compound, symmetry, case, experiment, theory, remark, result
HfSnS4, Cmmm, -0.75% isotropic strain within the (001) plane, -, MACE-MPA-0 (machine-learned potential), -, volume 22.8 Å³ per atom
ordered Hg0.5Cd0.5S0.5Te0.5, R3m, +1.5% isotropic strain within the (10-10) plane, -, DFT (PBEsol), -, "energy relative to the unstrained cell 2.424 meV/atom; mean in-plane stress, positive in tension 0.984 GPa"
ZrSi5N8, I-4, +1.5% isotropic strain within the (001) plane, -, DFT-LDA, -, volume 10.4 Å³ per atom
Ru3Pd2Ge2Si3, Cmmm, under 3 GPa, -, DFT (PBE), doubtful, density of states within about 0.2 eV of the Fermi level 0.315 states/eV per atom
WMo2S6, P3m1, [11-20] axis strained uniaxially by +2%, -, DFT (PBEsol), doubtful, mean electron mass 0.65 electron masses
Ti2Nb3N5, R-3m, "+1% biaxial strain parallel to (11-20), zero out-of-plane strain", -, DFT (PBE), -, mean distance to the nearest neighbour 2.169 Å; shortest distance from N to its first shell of neighbours 2.128 Å; longest distance from N to its first shell of neighbours 2.236 Å
tetragonal perovskite BaTiO3, -, -, "electronic permittivity 5.76 (approximate, square of visible refractive index 2.4), refractive index 2.4 (average)", DFT (PBEsol), -, lowest optical phonon at the zone centre (negative if imaginary) -106.8 cm⁻¹; mean electronic relative permittivity 6.288; long-wavelength refractive index (mean over directions) 2.508
ordered Al0.75Sc0.25N, P-43m, [110] axis strained uniaxially by -0.8%, -, DFT (PBE), -, calculated band gap 3.23 eV
MoP2, C2/m, [010] axis strained uniaxially by -1%, -, DFT (PBEsol), -, volume 14.2 Å³ per atom
V3Fe, Fm-3m, with the lattice vectors of V3Mo, -, DFT (PBEsol), -, net moment 0.00 μB per atom
TiGeSi4N8, Pm, -, -, DFT (PBEsol), -, energy of formation -1.03 eV per atom
Tl2SiBrI5, I4mm, with the lattice vectors of Cs2SiBrI5, -, B3LYP, -, calculated band gap 1.47 eV
alpha-SnO, -, [001] axis strained uniaxially by +1.6%, -, PBE+D3(BJ), without LO-TO splitting, top optical phonon 452 cm⁻¹
ordered Hf0.5Zr0.5C, P4/mmm, -, -, DFT (PBEsol), -, volume 12.5 Å³ per atom
ordered In0.5Ga0.25Al0.25As, P3m1, -, -, DFT (PBE), -, volume 26.6 Å³ per atom
MoCu2Al, P4/mmm, -, -, MACE-MPA-0 (machine-learned potential), without LO-TO splitting, top optical phonon 276 cm⁻¹
Ba6In5N, R-3c, -2.4% biaxial strain in the (11-20) plane, "unstrained Ba6In5N (R-3c): a = 8.234, c = 44.12 Å (293 K, diffraction)", DFT (PBE), -, lattice constant c 43.60 Å; density 5.442 g/cm³; mean distance to the nearest neighbour 2.888 Å; shortest distance from N to its first shell of neighbours 2.740 Å; longest distance from N to its first shell of neighbours 2.801 Å; strain normal to the (11-20) plane 2.331 %
SC16 AlAs, -, -, "AlAs (zincblende, F-43m): smallest direct gap 3.14 eV (300 K, transmission)", DFT-LDA, -, calculated smallest direct gap 0.215 eV
ZrBr4, P2/c, on the lattice of ZrCl4, -, HSE06@PBE, -, calculated band gap 3.57 eV
AuAl, Pm-3m, -, -, DFT (PBE), -, density of states within about 0.2 eV of the Fermi level 0.382 states/eV per atom; mean Fermi velocity 10.53 10⁵ m/s; energy relative to the P21/m structure 146.6 meV/atom
In5As4Sb, I-4m2, +0.75% shear strain between [100] and [001], -, DFT (PBEsol), -, energy relative to the unstrained cell 0.162 meV/atom; shear stress 0.238 GPa
WS2, -, isolated sheet, -, HSE06 hybrid DFT, -, ionization potential 6.21 eV
ordered MnSe0.25Te0.75, P4mm, -0.5% isotropic strain within the (001) plane, -, rev-vdW-DF2, -, net moment 0.00 μB per atom
ordered Cd0.5Zn0.5C2N2S2, I-4, "ε = +2.4% along [001], all other strain components zero", -, HSE06@PBE, -, calculated smallest direct gap 5.002 eV